First-principles data

DFT-PBEsol predicts that trigonal TaMoSSe₃ (space group P3m1) has a theoretical electronic band gap of 0.00 eV. LAK gives a sheet of TiSn2Se6 (+3% uniaxial strain along a shortest lattice vector, other dimensions held) an electron affinity χ of 5.63 eV. DFT (r2SCAN) gives rhombohedral ordered In₁.₅Ga₀.₅O₃ (space group R3) (under biaxial strain of +1% in the (0001) plane) a conduction-band effective mass of 0.19 m0. DFT (LDA) gives 1T-HfS₂ a wavenumber of the lowest-lying optical phonon at the Brillouin zone centre (negative if imaginary) of 155.8 cm⁻¹. DFT-PBE predicts that orthorhombic Ca₃Y₃Sn₂ (space group Pmmm) has an E_form of -0.35 eV atom⁻¹. DFT-PBEsol gives tetragonal SiO₂ (space group P4₁2₁2) (under 4 GPa pressure) a unit-cell edge length a of 4.747 Å, a unit cell dimension c of 6.440 Å, a density of 2.750 g/cm3, a mean nearest-neighbour distance of 1.619 Å and a smallest separation between any silicon atom and another atom of 1.619 Å. Experiment gives SiO2 (cristobalite, P41212) at ambient pressure a density of 2.3 g/cm³ (listed as specific gravity). Experiment gives SiO2 (α-cristobalite, P41212) at ambient pressure a = 4.96, c = 6.94 Å. DFT (r2SCAN) gives W3MoGeSi7 (space group Pm) (-3% biaxial strain in the (010) plane) a unit-cell edge length a of 4.402 Å, a cell length b of 4.611 Å, a unit cell dimension c of 7.653 Å, a density of 9.799 g/cm3, a mean nearest-neighbour distance of 2.520 Å and a minimum first-shell coordination distance d_min of Ge of 2.548 Å. DFT-PBE gives tetragonal CoNiSi₄ (space group P4/nmm) ([001], [100] shear strain component = +3.6%) a N(E) within ~0.4 eV of EF of 0.226 states/eV per atom, an elastic strain energy of 5.419 meV atom⁻¹ and a shear stress σs of 3.442 GPa. PBE+D3(BJ) predicts that orthorhombic Li₂GeO₃ (space group Cmc2₁) (under biaxial strain of +1% in the (010) plane) has a conduction-band effective mass of 0.53 m0. GW (G₀W₀@PBE) predicts that hexagonal CrSi₂ (space group P6₄22) has a theoretical electronic band gap of 0.47 eV. Measurements on CrSi2 (P6422) find a band gap of 0.35 eV. PBE+D3 predicts that PbSnO2 (space group P4mm) (-2% uniaxial strain along [001]) has a V/N of 19.5 A^3/atom. DFT-PBEsol predicts that rhombohedral ordered Sc₀.₅In₀.₅N (space group R3̄m) has an εs of 42.6.